First-principles data

Within GGA-PBEsol, a neutral antimony-on-indium antisite (SbIn) in trigonal InAlAsSb (P3m1) (36-atom cell) is found to have a mean outward shift of the defect site's first shell of neighbours of 0.122 Å and a largest shift of a host atom of 0.138 Å.

Within r²SCAN, the (0 1 0) surface plane of orthorhombic CdHg2Te3 (Imm2) (20.8 Å film) (remark: doubtful: it includes the strain energy of another functional's geometry) is found to have a surface energy of 0.15 J/m2.

Within r²SCAN, tetragonal HfSnS4 (P-42_1m) is found to have a density of 5.146 g/cm³, a mean distance to the nearest neighbour of 2.511 Å, a lattice constant a of 5.996 Å, a lattice constant c of 7.638 Å and a mean distance from S to its 3 nearest neighbours of 2.546 Å.

trigonal MgZnSe2 (P3m1) (under -0.8% of biaxial strain in the (0001) plane) was studied in GGA-PBEsol, where its lattice constant a equals 4.053 Å and its lattice constant c equals 6.752 Å.

Within PET-OMat-S (machine-learned potential), the (0001) surface of Pt2Si3 (P63/mmc) (18.1 Å film) is found to have a surface energy of 1.05 J/m2.

The (001) surface of PdSe2 (Pa-3) (6.3 Å film) was studied in RPBE, where its work function equals 5.00 eV. In experiments on PdSe2 (puckered pentagonal layered, Pbca), the work function is 4.88 eV (film, 20 layers, Kelvin probe force microscopy).

Within GGA-PBE, a neutral mercury vacancy (VHg) in orthorhombic Mg3HgO4 (Cmmm) (32-atom cell) is found to have a mean outward shift of the defect site's first shell of neighbours of 0.043 Å and a largest shift of a host atom of 0.126 Å.

Within PET-OMat-S (machine-learned potential), a neutral In vacancy (next to 4 As) in In3GaPAs3 (Pmm2) (32-atom cell, from the pure elements) is found to have a formation energy of 2.92 eV.

The (0001) surface plane of hexagonal trirubidium antimonide (5.6 Å film) was studied in PW91, where its electron affinity equals 0.54 eV. As measured, Rb3Sb (cubic) has an electron affinity of 1.2 eV (p-type photocathode).

Within GGA-PBE, rhombohedral potassium metaantimonate (R-3) is found to have a mean electron effective mass of 0.45 m_e.

A neutral Mg-on-Hg antisite in MgHgS2 (R3m) (28-atom cell) was studied in GGA-PBE, where its mean outward shift of the defect site's first shell of neighbours equals -0.113 Å and its largest shift of a host atom equals 0.115 Å.

Within r²SCAN+rVV10, an isolated sheet of trigonal In2GaSeS3 (P3m1) (2 layers) is found to have a density of states within about 0.2 eV of the Fermi level of 0.422 states/eV per atom.

Within r²SCAN+rVV10, orthorhombic Zr2TiSnN4Cl4 (Fmm2) is found to have a bulk modulus of 44 GPa.

A slab model of the (0001) surface of zinc metal (about 7 Å thick, with Ag for the outermost Zn) was studied in GGA-PBE (remark: doubtful), where its density of states within about 0.2 eV of the Fermi level equals 0.252 states/eV per atom.

A neutral iridium vacancy (VIr) in tetragonal TiIr2Al (P4/mmm) (32-atom cell, from the pure elements) was studied in MACE-MPA-0 (machine-learned potential), where its formation energy equals 2.15 eV.

A slab model of the (110) surface of MnCo2Si (about 8 Å thick, with Rh for the outermost Co) was studied in GGA-PBEsol, where its calculated band gap equals 0.00 eV.

The (110) surface of Zr2CN (P4/mmm) (9.2 Å film) was studied in r²SCAN, where its density of states at the Fermi level equals 0.182 states/eV per atom.

Within PBE0@PBE, the (110) surface of Mg2SO (P4/mmm) (19.4 Å film) is found to have a calculated smallest direct gap of 5.100 eV.

Within HSE, the (1 0 0) surface plane of tetragonal MgZnF4 (P-42_1m) (9.5 Å film) is found to have a calculated band gap of 6.83 eV.

Within PET-OMat-S+D3(BJ) (machine-learned potential), a neutral Y vacancy in LaYAl2O6 (R32) (40-atom cell, from the pure elements) is found to have a formation energy of 12.24 eV.

Within MACE-MPA-0 (machine-learned potential), cubic Co3Au (Pm-3m) is found to have a bulk modulus of 180 GPa.

The (0001) surface of α-quartz SiO2 (P3221) (7.3 Å film) was studied in GGA-PBEsol, where its calculated band gap equals 3.58 eV. In experiments on bulk SiO2 (quartz, P3121), the band gap is 9.0 eV (approximate).

Within GGA-PBE, the (001) surface of Cu3Al (Pmmn) (13.7 Å film) is found to have a mean distance to the nearest neighbour of 2.562 Å, a distance between the film's outermost nuclei of 11.89 Å and a shortest distance between two atoms of 2.534 Å.

Within GGA-PBE, the (110) surface of Rb2SiF6 (Fm-3m) (9.1 Å film) is found to have an electron affinity of 1.63 eV.